[HSEsol] L21 SnHfRu2: calculated least direct gap = 0.39 eV
[revTPSS] α-VAg3O4: calculated least direct gap = 1.15 eV
[r²SCAN+D4] PdSe [P42/mbc]: calculated least direct gap = 0.52 eV
[HSE06+D3] CdBi2S4 [C2/m]: calculated least direct gap = 2.09 eV
[HSE06+D3] NaSi3BO8 [P-1]: calculated least direct gap = 7.42 eV
[B3LYP] NaInTe2O6 [Pbca]: calculated least direct gap = 4.71 eV
[B3LYP] MoNa3O4Cl [P4/nmm], r2SCAN-optimized structure: calculated least direct gap = 6.21 eV
[r²SCAN+D3] SrIn2O4 [Pnma]: calculated least direct gap = 2.70 eV; vs observed: band gap = 3.67 eV (orthorhombic, powder, diffuse reflectance)
[HSE06+D3] GaNdO3 [Pnma] (remark: 4f levels left out): calculated least direct gap = 5.99 eV; vs observed: smallest direct gap = 6.29 eV (generalized ellipsometry)
[r²SCANh] chalcopyrite AlAgTe2, r2SCAN+rVV10 optimized structure: calculated least direct gap = 2.26 eV; vs observed: band gap = 2.27 eV (300 K, room-temperature measurement quoted from Tell et al.)
[rVV10] NaCl-type KBr: calculated least direct gap = 4.05 eV; vs observed: band gap = 7.4 eV
[LAK] Mn3Sm2Sb4S12 [C2/m] (remark: 4f levels left out): calculated least direct gap = 1.88 eV; vs observed: optical gap = 1.5 eV
[HSE06] SrLiBO3 [P21/c], r2SCAN-optimized structure: calculated least direct gap = 6.49 eV
[PBE0] magnetite (Fe3O4) [Fd-3m]: calculated least direct gap = 1.76 eV
[revTPSS] monticellite (MgCaSiO4): calculated least direct gap = 4.85 eV
[PBE] La2ZrS5 [Pnma]: calculated least direct gap = 1.10 eV